Benchmark for Ta3Br7 (Cmce)

Volume
- calculated, r2SCAN+rVV10: 27.06 Å³/atom
- measured: 26.80 Å³/atom (diffraction)